With strained cells' levels (r2SCAN, without spin-orbit coupling), we obtain for orthorhombic As2S3 (arsenic(III) sulfide) (Pnma) an electron deformation potential of 2.7 eV.

With r2SCAN+U, we obtain for Fe2GeO5 (P-1) a ΔHf of -1.75 eV per atom.

With r2SCAN, we obtain for BiRhSe (P213) a mean atomic volume of 21.2 Å^3/atom.

Calculations on a (001)-oriented surface of orthorhombic NaRhBi (Pnma) with r2SCAN+rVV10 yield a surface formation energy of 0.79 J m⁻².

Calculations on cubic Li2AuIn (F-43m) with r2SCAN, for the best-conducting or the mean polarisation yield a first plasmon energy Ep (best-conducting or mean polarisation) of 3.08 eV.

Calculations on monoclinic Mg4Mo2O9 (C2/c) with r2SCAN+U yield a mean atomic volume of 10.6 Å^3/atom.

Calculations on tetragonal Tb2CuAl (P4/mmm) with r2SCAN (remark: 4f levels left out) yield a theoretical bandgap of 0.00 eV.

Calculations on rhombohedral ZnInAsTe (R3m) with r2SCAN yield a r2SCAN λep at a hole doping of 0.05 h⁺/atom of 0.192, an Allen–Dynes log-average phonon frequency (0.05 holes/atom, r2SCAN) of 11.1 meV, an anisotropic Tc at a doping of 0.05 holes per atom (r2SCAN) of 0.0 K and a SC transition temperature (r2SCAN, hole-doped, 0.05 h⁺/atom) of 0.0 K.

With r2SCAN, we obtain for tetragonal HgBeTe2 (I-42d) a r2SCAN-BTE phonon thermal conductivity at 300 K, maximised over all directions of 1.71 W/(m K).

With r2SCAN, we obtain for a (102)-oriented surface of δ-NbNi3 (spin polarisation off) a surface formation energy of 2.57 J m⁻².

Calculations on monoclinic Ta2V2CN (Cm) with r2SCAN yield a crystal density of 11.12 g/cm³, an E_hull (compound itself excluded from the hull) of 116 meV per atom and a N(EF) of 0.53 per eV per atom.

With r2SCAN, we obtain for a (001)-oriented surface of monoclinic CrCo3As4 (Pm) a surface formation energy of 1.15 J m⁻².

Calculations on monoclinic LuMoO4 (C2/c) with r2SCANh yield a theoretical direct band gap of 1.19 eV, a theoretical band gap including spin-orbit coupling of 1.13 eV, a crystal density of 7.94 g/cm³ and an E_hull (compound itself excluded from the hull) of -10 meV per atom.

With r2SCAN+U, we obtain for orthorhombic Li5MnF8 (Cmmm) (remark: without LO-TO splitting) a highest Γ-point phonon frequency of 615 1/cm.

Calculations on orthorhombic CdVO3Cl (Pnma) with r2SCAN+rVV10 yield a bulk elastic modulus of 54 GPa.

With r2SCAN, we obtain for a (121)-oriented surface of orthorhombic CaVO3 (Pnma) a work function φ of 4.19 eV.

Calculations on cubic Ti3InN (Pm-3m) with r2SCAN, for the best-conducting or the mean polarisation (remark: above a zero of ε1 at 3.58 eV that is too damped to count) yield a first plasmon energy Ep (best-conducting or mean polarisation) of 15.56 eV.

With r2SCANh, of the electrons alone, at long wavelengths, we obtain for monoclinic NaGaTeO5 (C2/c) a birefringence δ of 0.051 and a refractive index of 1.786.

Calculations on tetragonal CsBa2Bi2O7 (I4/mmm) with r2SCAN, from the Fermi surface yield an average plasma frequency of 2.18 eV.

Calculations on rhombohedral Sc2SnI2 (R-3m) with r2SCAN yield a net magnetization of 0.00 μB per atom.

Calculations on LiBe2GaTe4 (I-42m) with r2SCAN yield a crystal density of 4.87 g/cm³, an E_hull (compound itself excluded from the hull) of 34 meV per atom and an energy of cohesion of 3.21 eV per atom.

Calculations on monoclinic In2Ti2O7 (C2/m) with HSE06 yield a theoretical bandgap of 4.88 eV.

Calculations on chalcopyrite MgGeSb2 with HSE06 yield a theoretical direct band gap of 1.00 eV.

Calculations on tetragonal Ba4ZrTi3O12 (I4mm) with G0W0@r2SCAN, before the exciton yield a theoretical G₀W₀ quasiparticle gap (excitonic effects neglected) of 3.80 eV.

Calculations on rhombohedral HoTaC2 (R-3m) (wavelength: 633, thickness: 10) with PBEsol, from the optical spectrum yield a conduction-electron plasma energy of 3.30 eV.

Calculations on CaRh6Si3As (P-6m2) with r2SCAN yield a mean atomic volume of 14.7 Å^3/atom.

With r2SCAN, we obtain for cubic Sc3Ga5O12 (Ia-3d) an electronic dielectric constant of 4.18, a minimum optical phonon frequency at q = 0 of 86 1/cm and a max. Gamma-point phonon frequency (incl. LO/TO splitting) of 795 1/cm.

Calculations on trigonal Mn2Fe3Al4 (P-3m1) with PBEsol, at 300 K with vibrations yield an atomic volume at 300 K with phonon contributions (PBEsol) of 12.08 Å^3/atom.

With r2SCAN+rVV10, we obtain for monoclinic LiMn3Cl8 (C2/m) a ΔHf of -1.65 eV per atom.

With HSE06, we obtain for orthorhombic Gd2MoO6 (P212121) a theoretical bandgap of 4.07 eV. In experiments on Gd2MoO6 (C2/c), the band gap is 3.28 eV (powder, absorption edge from reflection spectrum).

With HSE06, we obtain for orthorhombic zinc silicon nitride a theoretical bandgap of 4.82 eV.

With r2SCAN, we obtain for a (10-1)-oriented surface of monoclinic Ca2AlPN4 (P21/m) a valence band maximum below the vacuum level of 3.03 eV.